| crystal | space group | case | lab value | theory | remark | volume [A^3/atom] |
|---|---|---|---|---|---|---|
| orthorhombic HgMg2Te3 | Imm2, orthorhombic | - | - | PET-OMAD-S (machine-learned potential) | - | 33.7 |
| delafossite RhPdO2 | - | -0.8% axial strain in the [0001] direction | - | SOGGA | - | 11.7 |
| hexagonal YZnSn | P6_3/mmc, hexagonal | +0.5% (0001) biaxial strain | - | r2SCAN+D3(BJ) | - | 22.2 |
| tetragonal TaMnNi6 | P4/mmm, tetragonal | - | - | rVV10 | - | 12.1 |
| trigonal Ge5Si10C | P3m1, trigonal | +1% (0001) biaxial strain | - | GFN1-xTB (tight binding) | - | 21.7 |
| tetragonal Ti8Rh | I4/mmm, tetragonal | at p = 12 GPa | - | GFN1-xTB (tight binding) | doubtful: it relaxed to a cell whose proportions differ from the given one's by over 8% | 15.6 |
| trigonal ordered Sn0.375Ge0.25Si0.375 | P3m1, trigonal | at p = 1 GPa | - | PBEsol | - | 25.3 |
| CO2-III | Cmce | - | CO2 (Pa-3): volume = 14.82 Å³/atom (150 K, diffraction) | rVV10 | doubtful: two programs disagree under rVV10 | 14.0 |
| monoclinic Mg2AgGaTe3Se | Cc, monoclinic | - | - | r2SCAN | - | 30.5 |
| Cd6SeTe5 | P3m1 | - | - | PBEsol | - | 33.3 |
| monoclinic WAlO4 | C2/m, monoclinic | +3% (100) biaxial strain | unstrained WAlO4 (C2/m): volume = 9.78 Å³/atom (diffraction) | PBEsol | - | 10.2 |
| tetragonal Bi5GeS4 | I4/m, tetragonal | - | - | SevenNet-l3i5 (machine-learned potential) | - | 25.9 |
| orthorhombic ordered Mg0.75Zn0.25O | Pmmm, orthorhombic | +2% (100) biaxial strain | - | AM05 | - | 9.8 |
| trigonal Ta3WTi2C6 | P-3m1, trigonal | -1% axial strain in the [11-20] direction | - | HSE06 | - | 10.5 |
| hexagonal WCo3 | P-6m2, hexagonal | - | WCo3 (P63/mmc): volume = 11.69 Å³/atom (diffraction) | r2SCAN | doubtful | 12.3 |
| C6H6N2O2Te | P-1 | at 1.5 GPa | - | HSE06+D3(BJ) | - | 10.4 |